Simulation summary

VTi₂CN₂ (space group #139) was studied in PET-OMat-S (machine-learned potential), where its V/N equals 9.5 Å3/atom.
Within PBEsol, TaVMoP3 (space group P-6) is found to have a V/N of 14.2 Å3/atom.
Within PBEsol, RuIr (space group P4/mmm) is found to have a V/N of 13.7 Å3/atom.
MgZnSe2 (space group R-3m) was studied in MACE-MPA-0 (machine-learned potential), where its V/N equals 20.0 Å3/atom.
Nowotny–Juza lithium zinc arsenide was studied in PBEsol+D3, where its V/N equals 16.6 Å3/atom.
Within PET-MAD-S 1.6 (machine-learned potential), antifluorite dipotassium telluride (-1% biaxial strain in the (001) plane) is found to have a V/N of 44.6 Å3/atom. In the lab, unstrained K2Te (Fm-3m) shows a volume of 45.15 Å³/atom (diffraction).
hcp rhenium (space group #194) (at 7.5 GPa) was studied in PBEsol, where its V/N equals 14.3 Å3/atom. Measurements on Re (P63/mmc) at ambient pressure find a volume of 14.71 Å³/atom (diffraction).
Li (space group Im-3m) (-0.8% biaxial strain in the (001) plane) was studied in r2SCAN, where its V/N equals 21.1 Å3/atom. Measurements on unstrained Li (Im-3m) find a volume of 21.61 Å³/atom (293 K, diffraction).
ZrSiC₂ (space group #156) (-1.2% uniaxial strain along [11-20]) was studied in PET-OMat-S (machine-learned potential), where its V/N equals 13.5 Å3/atom.
Within PET-MAD-S 1.6 (machine-learned potential), zinc-blende boron nitride (at 8 GPa) is found to have a V/N of 5.7 Å3/atom. In experiments on BN (F-43m) at ambient pressure, the volume is 5.91 Å³/atom (diffraction).
delta-TiH2 (space group Fm-3m) (at 3 GPa) was studied in PBEsol, where its V/N equals 6.9 Å3/atom. Measurements on TiH2 (Fm-3m) at ambient pressure find a volume of 7.25 Å³/atom (diffraction).
rock-salt SnAs (space group Fm-3m) was studied in PBE, where its V/N equals 24.5 Å3/atom.
hexagonal Na3Sb (space group P63/mmc) was studied in LDA, where its V/N equals 27.3 Å3/atom. In experiments on it, the volume is 29.48 Å³/atom (diffraction).
Within PET-OMAD-S (machine-learned potential), TiNb2N3 (space group P-6m2) is found to have a V/N of 10.3 Å3/atom.
chalcopyrite NaPN2 (space group I-42d) was studied in PET-MAD-S 1.6 (machine-learned potential), where its V/N equals 10.7 Å3/atom. When it is measured, the volume is 10.78 Å³/atom (diffraction).
galena (lead sulphide) (+2.4% biaxial strain in the (001) plane) was studied in PBE, where its V/N equals 28.2 Å3/atom. When unstrained PbS (Fm-3m) is measured, the volume is 26.06 Å³/atom (250 K, diffraction).